K4ZnP2 (R-3m) was studied in r²SCAN+D3(BJ) (remark: doubtful: it includes the strain energy of another functional's geometry), where its formation energy equals -0.53 eV/atom.
Sc3Al2N5 (C2/m) was studied in PBEsol, where its formation energy equals -1.69 eV/atom.
Sn2Ge4TeSe5 (P1) was studied in PBEsol, where its formation energy equals -0.27 eV/atom.
ScZr3N (Cmcm) was studied in PET-OMat-S (machine-learned potential), where its formation energy equals -0.73 eV/atom.
Within PBEsol, Ru2CoPtAl4 (P4/mmm) is found to have a formation energy of -0.76 eV/atom.
PrHg2 (P6/mmm) was studied in PET-OMat-S (machine-learned potential) (remark: not the ground state; doubtful: it relaxed to a cell whose proportions differ from the given one's by over 8%), where its formation energy equals -0.45 eV/atom.
Cs2GeCl6 (Fm-3m) was studied in PBEsol, where its formation energy equals -1.52 eV/atom. In the lab, it shows a formation enthalpy of -1451 kJ/mol, or -1.671 eV/atom (single crystal, 298 K).
Within revPBE, HfTi2C3 (P-3m1) (remark: doubtful: it includes the strain energy of another functional's geometry) is found to have a formation energy of -0.90 eV/atom.
HfZr2VSe8 (C2/m) was studied in SevenNet-l3i5 (machine-learned potential) (remark: doubtful: it includes the strain energy of another functional's geometry), where its formation energy equals -1.10 eV/atom.
MgCd2ZnS4 (I-4) was studied in PBEsol, where its formation energy equals -0.86 eV/atom.
ZrSn3Si4S2O14 (Pm) was studied in PW91 (remark: doubtful: it includes the strain energy of another functional's geometry), where its formation energy equals -2.00 eV/atom.
Within PET-OMat-S (machine-learned potential), a nanosheet of SnGeSe2 (Pmc2_1) (1 layer thick) (remark: doubtful: it includes the strain energy of another functional's geometry) is found to have a formation energy of -0.29 eV/atom.
Within PET-OMat-S (machine-learned potential), tetragonal LaC2 is found to have a formation energy of -0.24 eV/atom. Experimentally, LaC2 (I4/mmm) has a formation enthalpy of -17 kcal/mol, or -0.246 eV/atom (298 K).
Al6GaBAs8 (P3m1) was studied in MS2 (remark: doubtful: it includes the strain energy of another functional's geometry), where its formation energy equals -0.40 eV/atom.
Within PBE, Cd3Te2Se (Cm) is found to have a formation energy of -0.50 eV/atom.
Within RPBE, BaSi2 (I41/amd) (remark: doubtful: it includes the strain energy of another functional's geometry) is found to have a formation energy of -0.27 eV/atom. In experiments on BaSi2 (Pnma), the formation enthalpy is -140 kJ/mol (powder, Knudsen effusion vapour pressures).
Within LDA, MnP-type WP (Pnma) is found to have a formation energy of -0.49 eV/atom.
Within SevenNet-l3i5 (machine-learned potential), AlIn5As4Sb2 (C222) is found to have a formation energy of -0.23 eV/atom.
Within PBE, K2LaScNb4O12 (I4/mmm) is found to have a formation energy of -2.59 eV/atom.
Within SevenNet-l3i5 (machine-learned potential), WMoN2 (P3m1) is found to have a formation energy of -0.31 eV/atom.
Within PBEsol, HfZrCN (R3m) is found to have a formation energy of -1.49 eV/atom.
Within r2SCAN, LiSc (P4/nmm) (remark: doubtful: it includes the strain energy of another functional's geometry) is found to have a formation energy of 0.08 eV/atom.
Pb2STe (R-3m) was studied in r2SCAN, where its formation energy equals -0.57 eV/atom.
Sr2HfZrO6 (C2/m) was studied in PBEsol (remark: doubtful: it includes the strain energy of another functional's geometry), where its formation energy equals -3.45 eV/atom.